Formula & Space group & Case & Functional & Remark & Result & measured \\
\hline
K2Fe2O3 & I213 & - & PBE+U & - & lattice constant a 8.380 Å & - \\
Ag & - & - & GGA-PBE & - & volume 18 Å³ per atom & volume 17.05 Å³/atom (293 K, diffraction) \\
hexagonal NiSe & P6$_3$/mmc, #194 & - & optB88-vdW & - & volume 16 Å³ per atom & volume 15.55 Å³/atom (diffraction) \\
NbN & Fm-3m & - & AM05 & - & Poisson's ratio (Hill average) 0.333; longitudinal speed of sound in a polycrystal 7.779 km/s; transverse speed of sound in a polycrystal 3.896 km/s; elastic Debye temperature 590.7 K & Poisson's ratio 0.26 (sound velocity), Debye temperature 363 K (calorimetric, heat capacity); NbN (hexagonal epsilon-NbN, P63/mmc): longitudinal speed of sound 8.77 km/s (ceramic, 300 K, ultrasonic interferometry), transverse speed of sound 4.91 km/s (ceramic, 300 K, ultrasonic interferometry) \\
MoSiC$_2$ & P$\bar{4}$m2, #115 & - & PET-OMat-S (machine-learned potential) & - & lowest optical phonon at the zone centre (negative if imaginary) 213.5 cm⁻¹ & - \\
Sc$_2$PbSnO$_6$ & R3, #146 & - & r²SCAN & - & mean electron mass 0.81 electron masses & - \\
Pd$_2$AuAg & C2/m, #12 & - & vdW-DF-cx & - & transverse speed of sound in a polycrystal 1.951 km/s; elastic Debye temperature 260.5 K & - \\
InAlAsSb & P3m1, #156 & - & LDA & without LO-TO splitting & top optical phonon 306 cm⁻¹ & - \\
GaAlAs$_2$ & P3m1, #156 & - & GGA-PBEsol & doubtful & mean electronic relative permittivity 11.58; long-wavelength refractive index (mean over directions) 3.403 & - \\
Na$_3$Mn$_4$Ge$_4$ & I$\bar{4}$3m, #217 & - & GGA-PBE & - & largest spin moment on one atom 2.840 μB & - \\
TaTiRu$_2$Rh$_2$Co$_2$ & Pmmm, #47 & (001)-plane biaxial strain: -2.4% & GGA-PBEsol & - & density of states within about 0.2 eV of the Fermi level 1.077 states/eV per atom; energy relative to the unstrained cell 19.37 meV/atom; mean in-plane stress, positive in tension -9.855 GPa & - \\
CsPbI$_3$ & Pm$\bar{3}$m, #221 & constrained to the CsPbBr$_3$ lattice & GGA-PBEsol & - & mean distance to the nearest neighbour 3.176 Å; mean distance from the I site to its 2 nearest neighbours 2.933 Å & - \\
Cu2FeF5 & C2/c & - & PBE+U & - & volume 13 Å³ per atom & - \\
PbSiCSn & Pmm2, #25 & constrained to the GeSiCSn lattice & r²SCAN & doubtful & mean Fermi velocity 9.214 10⁵ m/s & - \\
MgZnO$_2$ & R3m, #160 & +2.4% [11$\bar{2}$0] uniaxial strain & rigid-ion Morse (force field) & - & energy relative to the unstrained cell 1.682 meV/atom; uniaxial stress, positive in tension 1.804 GPa & - \\
rock-salt SnTe & Fm-3m & -1% biaxial strain in the (001) plane & GGA-PBEsol & without LO-TO splitting & top optical phonon 48 cm⁻¹ & unstrained SnTe (rock salt, Fm-3m): zone-centre TO phonon 3.2 meV, or 25.8 cm⁻¹ (4 K) \\
FeNbAs$_2$Cl$_2$ & P$\bar{6}$m2, #187 & - & r2SCAN+rVV10 & - & net moment 0.4 μB per atom & - \\
CoNiO$_2$ & R$\bar{3}$m, #166 & (0001)-plane biaxial strain: -2.4% & rigid-ion Morse (force field) & - & volume 9 Å³ per atom & - \\
Pd$_2$Si & P6$_3$/mmc, #194 & constrained to the Ni$_2$Si lattice & rev-vdW-DF2 & - & density of states within about 0.2 eV of the Fermi level 0.327 states/eV per atom & - \\
BaSr$_2$O$_3$ & P$\bar{3}$m1, #164 & ordered, space group P3m1, 33% unlike pairs & rigid-ion Morse (force field) & - & energy relative to the P-3m1 order with 33% unlike pairs 0.000 meV/atom & - \\
Cd$_3$MgS$_3$Se & P3m1, #156 & - & GGA-PBEsol & - & mean electron mass 0.14 electron masses & - \\
Sc$_2$ZnGeO$_6$ & P$\bar{6}$m2, #187 & constrained to the Sc$_2$ZnSiO$_6$ lattice & GGA-PBEsol & - & mean distance to the nearest neighbour 1.907 Å & - \\
ScBi$_2$TiO$_6$ & R3, #146 & - & PET-OMat-S (machine-learned potential) & without LO-TO splitting & top optical phonon 625 cm⁻¹ & - \\
tetragonal perovskite BaTiO$_3$ & - & (001)-plane biaxial strain: -1.2% & GGA-PBE & - & energy relative to the unstrained cell 2.611 meV/atom; mean in-plane stress, positive in tension -2.535 GPa & - \\